| compound | theory | calculated band gap by G0W0 to which the spectrum is moved [eV] | calculated band gap by G0W0 [eV] | experimental value |
|---|---|---|---|---|
| chalcopyrite MgSiAs2 | G0W0 from r2SCAN | 2.09 | 2.09 | optical gap = 1.83 eV (at an unstated temperature) |